First-principles data

We ran r²SCAN-L on AgLiTe [Cmme] and found that its heat of formation is -0.6 eV/atom.
We ran r²SCAN+rVV10 on Ba10SbP7 [C2] and found that its atomic volume is 33 Å^3/atom.
When Al5N2As3 [Imm2] is calculated with mBEEF, the heat of formation is -0.8 eV/atom.
When BiYO4 [C2/c] is calculated with r2SCAN, the cell length a is 7.216 Å, the lattice parameter b is 11.11 Å, the lattice constant c is 5.237 Å, the density is 7.593 g/cm3, the mean nearest-neighbour distance is 2.090 Å and the conventional-cell β is 131.1 °.
We ran MACE-MPA-0 (machine-learned potential) on Al5Rh4Nb [P4/mmm] (remark: without LO-TO splitting) and found that its highest Γ-point phonon frequency is 362 cm^-1.
We ran r²SCAN+D3(BJ) on C3FN [P2_1/m] (remark: without LO-TO splitting) and found that its highest Γ-point phonon frequency is 2419 cm^-1.
When PdSrBaO2Se [I4/mmm] is calculated with PBEsol, the heat of formation is -1.8 eV/atom.
When Cd2CaSb2 [P-3m1] (at 8 GPa) is calculated with r2SCAN, the atomic volume is 25 Å^3/atom. Experiment gives Cd2CaSb2 (P-3m1) at ambient pressure a volume of 28.44 Å³/atom (diffraction).
We ran optB88-vdW on In2Sb2SeSTe4 [Cm] (remark: doubtful: it includes the strain energy of another functional's geometry) and found that its heat of formation is -0.3 eV/atom.
We ran SevenNet-0 (machine-learned potential) on TlRb2CO3F [P2_1/m] and found that its highest Γ-point phonon frequency of the simulation cell is 1426 cm^-1.
When BiIr2Ti2Sb [P-4m2] is calculated with LDA, the atomic volume is 19 Å^3/atom.
We ran PBEsol on AlB2As3 [Cm] (remark: doubtful: it relaxed to a cell whose proportions differ from the given one's by over 8%) and found that its atomic volume is 16 Å^3/atom.
When Al3Pt2 [I4/mmm] (on the lattice of Co2Al3) is calculated with r2SCAN (remark: without LO-TO splitting), the highest Γ-point phonon frequency is 455 cm^-1.
We ran PBEsol on Sr4BrCl7 [Pm] and found that its conduction-band effective mass is 0.39 m_e.
We ran MACE-MPA-0 (machine-learned potential) on Al4P3As [P-4m2] and found that its atomic volume is 21 Å^3/atom.
When BeNaAs [P4/nmm] is calculated with HSE06, the calculated band gap E_g is 2.0 eV.
When LiRbTeI6 [P312] is calculated with r²SCAN+D3(BJ), the lowest q = 0 optical phonon frequency ν_opt (minus sign if imaginary) is 19.44 cm^-1, the relative permittivity ε_r (electronic contribution, averaged over directions) is 4.531, the n_∞ (orientational average) is 2.128 and the n_e − n_o is -0.270.
When Mo2AuC [R3m] is calculated with optPBE-vdW, the mean density of states in a window of roughly ±0.2 eV centred on E_F is 0.800 states/eV per atom and the mean carrier speed at the Fermi energy is 3.083 10⁵ m/s.
We ran HSE06 on AuSn [I4/mmm] (remark: doubtful) and found that its mean carrier speed at the Fermi energy is 12.14 10⁵ m/s.
When Ir6MoV [Fm-3m] is calculated with PET-OMAD-S (machine-learned potential), the transverse acoustic velocity v_T in polycrystalline form is 3.359 km/s and the Debye temperature from elastic constants is 460.5 K.
We ran PET-OMat-S (machine-learned potential) on AlCu2Ni2 [I4/mmm] (+1% biaxial strain in the (001) plane) and found that its elastic strain energy is 0.189 meV atom⁻¹ and its average in-plane normal stress (+ tensile, − compressive) is 0.289 GPa.
When Sc3CPb [Pm-3m] (on the lattice of Sc3BPb) is calculated with r²SCAN+rVV10, the mean density of states in a window of roughly ±0.2 eV centred on E_F is 0.530 states/eV per atom.
We ran rVV10 on RhBiI6 [C2] (-2.25% uniaxial strain along [100], other dimensions held) (remark: without LO-TO splitting) and found that its highest Γ-point phonon frequency is 189 cm^-1.
We ran r²SCAN+D3(BJ) on zirconium disulphide [R-3m] (-1% biaxial strain in the (0001) plane) and found that its elastic strain energy is 2.430 meV atom⁻¹ and its average in-plane normal stress (+ tensile, − compressive) is -1.725 GPa.
We ran LDA on MgCd3S2Se2 [Fmm2] and found that its atomic volume is 25 Å^3/atom.
We ran PBEsol on Hf2MoPd [Fm-3m] and found that its atomic volume is 17 Å^3/atom.
When Bi4Se4IBr2Cl [Cm] is calculated with rVV10, the conduction-band effective mass is 0.24 m_e.
We ran r2SCAN on AuCaP [P6_3/mmc] and found that its heat of formation is -1.0 eV/atom.
When CdZn3O2Se2 [C2] is calculated with PBEsol, the atomic volume is 17 Å^3/atom.
When HgCdSeTe [R3m] is calculated with PBEsol, the atomic volume is 31 Å^3/atom.
When AlCuBaSi2 [I-4m2] (+1.6% uniaxial strain along [001], other dimensions held) is calculated with HSE06, the calculated band gap E_g is 0.0 eV.
When AuZrCaLi [F-43m] is calculated with PBEsol, the atomic volume is 21 Å^3/atom.